Calculated properties

calcium ruthenium oxide (CaRuO4) (space group I4_1/amd, #141), (001)-plane biaxial strain: -1%
functional: DFT-r2SCAN
a-axis length: 7.303 angstrom
c: 6.566 angstrom
ρ: 3.891 g cm⁻³
mean NN distance: 1.865 angstrom
shortest Ru–neighbor distance in the first coordination shell: 1.769 angstrom
maximum distance from Ru to its first-shell neighbors: 1.769 angstrom

Pd-Zn compound Pd5Zn3 (space group Cmmm, #65), (010)-plane biaxial strain: +3%
functional: DFT-r2SCAN
a-axis length: 7.054 angstrom
unit-cell parameter b: 7.925 angstrom
c: 4.195 angstrom
ρ: 10.31 g cm⁻³
mean NN distance: 2.636 angstrom
shortest Pd–neighbor distance in the first coordination shell: 2.604 angstrom

SnGeSeTe (space group R3m, #160)
functional: PET-MAD-S 1.6 (machine-learned potential)
total energy with respect to the R-3m configuration with 25% unlike-atom pairs: -25.65 meV atom⁻¹

Fe-Ni compound Fe5Ni3 (space group Cmmm, #65)
functional: DFT-PBEsol
ΔHf: 0.01 eV per atom

hafnium vanadium sulfide (HfVS4) (space group C2/m, #12)
functional: r2SCAN+D3(BJ)
ΔHf: -1.43 eV per atom

tetragonal lanthanum vanadate, (001)-plane biaxial strain: +0.75%
functional: DFT-HSE06
a-axis length: 7.516 angstrom
c: 6.493 angstrom
ρ: 4.596 g cm⁻³
mean NN distance: 1.837 angstrom
shortest La–neighbor distance in the first coordination shell: 2.501 angstrom
maximum distance from La to its first-shell neighbors: 2.534 angstrom
measured: unstrained LaVO4 (I41/amd): a = 7.458, c = 6.542 Å (X-ray diffraction)

MgZnPb4Sn2Se4S4 (space group Pm, #6), under 2 GPa
functional: DFT-HSE06
calculated lowest direct bandgap: 0.826 eV

Ca-Al-Bi compound CaAl2Bi2 (space group P6_3/mmc, #194)
functional: MACE-MPA-0 (machine-learned potential)
bulk modulus: 39 GPa

Ge2H6Zn (space group P2_1/c, #14)
functional: HSE06+D3
remark: doubtful
harmonic average of the effective mass of holes over crystal directions: 1.633 mₑ

calcium strontium tantalum oxide (Ca3SrTa2O9) (space group P-3m1, #164)
functional: SevenNet-l3i5 (machine-learned potential)
V/N: 15.4 A^3/atom

BiSbSi2O7 (space group C2, #5)
functional: GW (G0W0 from r2SCAN)
calculated lowest direct bandgap: 3.880 eV
median optical transition energy: 9.300 eV

potassium gold hafnium telluride (K2Au2HfTe4) (space group C222, #21)
functional: DFT-PBEsol
remark: without LO-TO splitting
highest-frequency Γ mode without LO–TO splitting: 196 cm⁻¹

C6H8N10O10 (space group P-1, #2), (001)-plane biaxial strain: +0.5%
functional: HSE06+D3
a-axis length: 6.742 angstrom
unit-cell parameter b: 6.791 angstrom
c: 8.131 angstrom
ρ: 1.831 g cm⁻³
mean NN distance: 1.202 angstrom
shortest H–neighbor distance in the first coordination shell: 1.020 angstrom
measured: C6H8N10O10 (P-1): a = 6.713, b = 6.77, c = 8.138 Å (173 K, X-ray diffraction, on the paper's own axes)

C14H12O8S4 (space group P-1, #2), under 3 GPa
functional: rVV10
V/N: 9.5 A^3/atom
measured: C14H12O8S4 (P-1) at ambient pressure: volume = 11.43 Å³/atom (100 K, diffraction)

ZrTi3Se6Te2 (space group P3m1)
functional: r2SCAN+rVV10
ρ: 5.463 g cm⁻³
mean NN distance: 2.623 angstrom
a-axis length: 3.673 angstrom
c: 25.08 angstrom
average distance from the Ti site to its 6 nearest neighbors: 2.636 angstrom

Zr-Mn-Pt compound ZrMnPt2 (space group I-4m2, #119), spin spiral with a rotation angle of 120°
functional: AM05
average DOS within approximately ±0.4 eV of the Fermi level: 0.649 states/eV per atom
highest spin moment of any atom: 3.304 μB
E − E(FM start): 84.68 meV per Mn atom

RaMgPH (space group P3m1, #156)
functional: DFT-PBEsol
remark: without LO-TO splitting
highest-frequency Γ mode without LO–TO splitting: 941 cm⁻¹

zinc bismuth telluride (ZnBi2Te) (space group R3m, #160)
functional: HSE06+D3(BJ)
V/N: 31.7 A^3/atom

C6H16O14 (space group P-1, #2), -1.5% (001) biaxial strain, out-of-plane dimension fixed
functional: HSE06+D3(BJ)
electron effective mass m*: 0.66 mₑ

bismuth oxytelluride (space group I4/mmm, #139), (100)-plane biaxial strain: +2.4%
functional: r2SCAN+SOC
average DOS within approximately ±0.2 eV of the Fermi level: 0.067 states/eV per atom

barium tin oxide (Ba6SnO8) (space group Fm-3m, #225), (001)-plane biaxial strain: -1.5%
functional: DFT-PBEsol
remark: doubtful: two programs disagree under PBEsol
energy relative to the unstrained structure: 4.974 meV atom⁻¹

Sr-Au-Sn compound SrAuSn2 (space group Cmcm, #63), +2% axial strain along [100] at fixed cross-section
functional: vdW-DF3-opt1
average DOS within approximately ±0.2 eV of the Fermi level: 0.367 states/eV per atom

V-Ni compound V2Ni3 (space group Cmcm, #63)
functional: DFT-PBEsol
average DOS within approximately ±0.2 eV of the Fermi level: 1.107 states/eV per atom
spin polarization near EF: -6.43 %
VRH shear modulus G: 78.48 GPa
E_Hill: 210.2 GPa
highest spin moment of any atom: 0.434 μB
Poisson's ratio νH in the Hill approximation: 0.339

Ni-Pt-Ag-Cu compound NiPtAg4Cu10 (space group Pm, #6), under uniaxial strain of -1.5% in the [001] direction
functional: DFT-PBEsol
V/N: 12.9 A^3/atom

niobium tungsten molybdenum selenide (Nb2WMoSe8) (space group Pmm2, #25), under uniaxial strain of +0.75% in the [100] direction
functional: rev-vdW-DF2
average DOS within approximately ±0.4 eV of the Fermi level: 0.432 states/eV per atom
energy relative to the unstrained structure: 0.427 meV atom⁻¹
uniaxial stress (+ tensile, − compressive): 1.017 GPa

V2ReS6 (space group Cm), +1.5% uniaxial strain along [010]
functional: r2SCAN+D3(BJ)
a-axis length: 5.408 angstrom
unit-cell parameter b: 9.543 angstrom
c: 6.197 angstrom
ρ: 5.221 g cm⁻³
mean NN distance: 2.336 angstrom
shortest V–neighbor distance in the first coordination shell: 2.330 angstrom

potassium mercury selenide (KHgSe) (space group C2/m, #12)
functional: DFT-PBEsol
electron effective mass m*: 0.24 mₑ

Zn2GeAs3 (space group Cm, #8), fixed Zn2SnAs3 cell
functional: DFT-r2SCAN
mean NN distance: 2.487 angstrom
average distance from the Ge site to its 4 nearest neighbors: 2.504 angstrom

Li-Nb-Ir-Al compound LiNbIrAl (space group F-43m, #216)
functional: DFT-HSE06
electron effective mass m*: 0.28 mₑ

tin germanide (SnGe5) (space group Cm, #8), under 2 GPa
functional: DFT (LDA)
V/N: 22.9 A^3/atom

15R-silicon carbide, under uniaxial strain of -0.8% in the [1-100] direction
functional: OFR2
calculated lowest direct bandgap: 3.300 eV
measured: unstrained SiC (3C, F-43m): smallest direct gap = 6.0 eV (298 K)

Hf3Co6B3Si2Ge (space group Fmm2), -2.25% biaxial strain in the (001) plane, other dimensions held
functional: DFT-r2SCAN
average DOS within approximately ±0.4 eV of the Fermi level: 0.424 states/eV per atom
energy relative to the unstrained structure: 20.82 meV atom⁻¹
direction-averaged in-plane stress σip (positive for tension): -13.46 GPa